Compound  Symmetry  Case  Method  Remark  Result  observed
ZrSSe  -  sheet  DFT-PBE  -  lowest optical phonon at the zone centre (negative if imaginary) 107.6 cm⁻¹  -
SiGe  Imm2  -  DFT-r2SCAN  without LO-TO splitting  highest zone-center phonon 469 cm⁻¹  Si0.5Ge0.5 (diamond-type random alloy, Fd-3m): highest zone-centre phonon 490 cm⁻¹ (film, 300 K, Raman scattering)
LaBi2FeO6  R3  external pressure of 20 GPa  BLYP  -  largest spin moment on one atom 3.916 μB  -
BaCaW2O8  I-4  -  PET-MAD-S 1.6 (machine-learned potential)  -  lowest optical phonon at the zone centre (negative if imaginary) 67.04 cm⁻¹  -
Ba2LaTaO6  C2/m  -  DFT-PBE  -  formation energy -3.10 eV per atom  -
CaAl2ZrO6  R32  -  HSE06@PBE  -  calculated smallest direct gap 5.690 eV  -
InGa3O6  R3  -1.5% uniaxial strain along [0001]  HSE06@PBE  -  calculated smallest direct gap 3.966 eV  In0.5Ga1.5O3 (alloy, monoclinic beta-Ga2O3 type (dominant), C2/m): band gap 4.55 eV (film)
CaMg9Co2  P6/mmm  -  LDA+SOC  -  calculated band gap 0.00 eV  -